With PET-OMat-S (machine-learned potential), we obtain for TiMoN [Imma] a volume per atom of 12 Å3/atom.
Calculations on CdZn3S3Se [P3m1] (biaxially strained by +4.5% in the (0001) plane) with GGA-PBEsol yield a (0001) out-of-plane strain of -2.918 %.
Calculations on Li2CoMn3O8 [R-3m] (+3% strain applied along the [11-20] axis) with GGA-PBE yield a lattice parameter along the a axis of 5.738 angstrom, a c-axis length of 14.05 angstrom, a density of 4.459 g cm⁻³, a nearest-neighbor distance averaged over all atoms of 1.929 angstrom, a minimum first-shell coordination distance d_min of O of 1.918 angstrom and a largest O–ligand distance in the first coordination shell of 1.978 angstrom.
Calculations on MgZn4S5 [R3m] (biaxially strained by +2% in the (0001) plane) with DFT-LDA yield a lattice parameter along the a axis of 3.862 angstrom, a c-axis length of 45.95 angstrom, a density of 3.745 g cm⁻³, a nearest-neighbor distance averaged over all atoms of 2.316 angstrom, a minimum first-shell coordination distance d_min of S of 2.302 angstrom and a largest S–ligand distance in the first coordination shell of 2.431 angstrom.
Calculations on PdNi3Ge2Si2 [Pm] (uniaxial strain ∥ [100]: -3%, transverse dimensions constant) with GGA-PBEsol yield a N(E) within ~0.2 eV of E_F of 0.303 states/eV per atom.
As measured, BaZrO3 (Pm-3m) has a shear modulus of 103 GPa and a Young's modulus of 243 GPa. With DFT-LDA, we obtain for cubic BaZrO3 (initially R3m) a Hill shear modulus of 103.9 GPa, a modulus of elasticity (Hill average) of 260.3 GPa, a stiffness matrix element C11 of 349.9 GPa, a stiffness matrix element C12 of 88.27 GPa and a stiffness matrix element C44 of 88.97 GPa.
With WC, we obtain for HfVSe4 [Cmmm] a magnetic moment of 0.2 μB per atom.
With GGA-PBE, we obtain for TlSbO3 [R-3] (lattice fixed to that of KSbO3) a theoretical lowest direct band-gap energy E_dir of 1.913 eV.
Experiment gives K6Si2O7 (P21/c) at ambient pressure a volume of 17.05 Å³/atom (diffraction). With MACE-MPA-0 (machine-learned potential), we obtain for K6Si2O7 [P2_1/c] (8 GPa) a volume per atom of 15 Å3/atom.
With GFN1-xTB (tight binding), we obtain for SnGe4Si [C2] a Hill shear modulus of 32.29 GPa, a modulus of elasticity (Hill average) of 80.33 GPa, a Voigt-Reuss-Hill Poisson ratio ν_VRH of 0.244, an empirically predicted hardness H_V of 4.875 GPa, a longitudinal sound speed in the polycrystalline material of 4.202 km/s and an aggregate shear-wave velocity V_S of 2.445 km/s.
Experimentally, WP2 (C2/m) has a volume of 14.60 Å³/atom (diffraction). Calculations on α-WP2 with r²SCAN yield a volume per atom of 15 Å3/atom.
With PBE+D3, we obtain for Li2BaSrH6 [P4/mmm] a theoretical bandgap of 2.0 eV.
With GLLB-SC, we obtain for Hf3Si3N8 [C2] (10 GPa) a theoretical bandgap of 3.5 eV.
Calculations on NbAs [I4_1md] (+3% strain applied along the [100] axis) with GGA-PBEsol yield a ΔE vs. the undeformed cell of 8.703 meV/atom and a tension-positive uniaxial stress of 5.431 GPa.
Calculations on CuBiBr4 [Cmmm] with rVV10+U yield a conduction-band effective mass of 0.34 m₀.
With MACE-MPA-0 (machine-learned potential), we obtain for HfZrN2 [P3m1] (6 GPa) a volume per atom of 12 Å3/atom.
With GGA-PBEsol, we obtain for AgNi [P4/mmm] (-1.2% strain applied along the [001] axis) a N(E) within ~0.2 eV of E_F of 1.418 states/eV per atom, a mean Fermi speed of 2.590 10⁵ m/s, a spin polarisation of the electronic states near the Fermi level of -58.25 %, a maximum local spin moment of 0.299 μB, a ΔE vs. the undeformed cell of 0.441 meV/atom and a tension-positive uniaxial stress of -0.784 GPa.
With HSEsol, we obtain for SrMnSbF [P4/nmm] a theoretical bandgap of 1.6 eV.
Calculations on CsTlH2 [R-3m] with GGA-PBEsol yield a N(E) within ~0.2 eV of E_F of 0.184 states/eV per atom and a mean Fermi speed of 6.238 10⁵ m/s.
With GFN1-xTB (tight binding), we obtain for Ga2Al3P3As2 [R3m] (remark: without LO-TO splitting) a maximum zone-center phonon frequency (no LO-TO splitting) of 399 cm⁻¹.
Calculations on ErNi4Ag [F-43m] with GGA-PBEsol (remark: doubtful: the run may have ended in a false, metastable or unconverged electronic or spin state) yield a N(E) within ~0.2 eV of E_F of 3.405 states/eV per atom, a spin polarisation of the electronic states near the Fermi level of -78.95 % and a maximum local spin moment of 2.604 μB.
Calculations on HfFeH2 [Cmmm] with GGA-PBE (remark: doubtful) yield a formation energy per atom of -0.2 eV/atom.
Calculations on Cu2MnSn [Cmcm] (biaxially strained by -2.25% in the (100) plane) with PET-OMat-S (machine-learned potential) yield a ΔE vs. the undeformed cell of 7.107 meV/atom and an average in-plane stress (σ_xx + σ_yy)/2 (tensile > 0) of -3.388 GPa.
With GGA-PBE, we obtain for a sheet of WZrS4 a lattice parameter along the a axis of 3.337 angstrom, a unit cell dimension b of 5.924 angstrom, a nearest-neighbor distance averaged over all atoms of 2.459 angstrom, a thickness d from the bottommost to the topmost atom of 3.209 angstrom, a minimum first-shell coordination distance d_min of S of 2.442 angstrom and a largest S–ligand distance in the first coordination shell of 2.626 angstrom.
When unstrained Ga2O3 (α, corundum, R-3c) is measured, the band gap is 5.1 eV. With HSE06@PBE, we obtain for alpha-Ga2O3 [R-3c] (+2.4% strain applied along the [0001] axis) a theoretical bandgap of 3.8 eV.
Calculations on Mn2PI [Cm] with DFT-LDA yield a formation energy per atom of -0.2 eV/atom.
Calculations on AgSbF2Br2 [Pmn2_1] with PET-MAD-S 1.6+D3(BJ) (machine-learned potential) (remark: doubtful: it relaxed to a cell whose proportions differ from the given one's by over 8%) yield a volume per atom of 21 Å3/atom.
Calculations on In2Ga2PAs3 [Pm] (biaxially strained by -2.4% in the (001) plane) with GGA-PBEsol yield a volume per atom of 24 Å3/atom.
With GGA-PBEsol, we obtain for GaAl2PAs2 [P3m1] (biaxially strained by +1% in the (0001) plane) a lowest optical phonon frequency at Γ (imaginary shown as negative) of 62.19 cm⁻¹.
With PET-OMat-S (machine-learned potential), we obtain for SiGe [Cm] a volume per atom of 22 Å3/atom.
Calculations on MgCd2Zn2S5 [R3m] with GGA-PBE yield a lowest optical phonon frequency at Γ (imaginary shown as negative) of 34.91 cm⁻¹, an average electronic part of the relative permittivity of 5.586 and a polarization-averaged long-wavelength refractive index of 2.364.
As measured, TiYO3 (Pnma) has a band gap of 1.0 eV (Mott gap, approximate). With AM05, we obtain for TiYO3 [P3m1] a theoretical bandgap of 0.0 eV.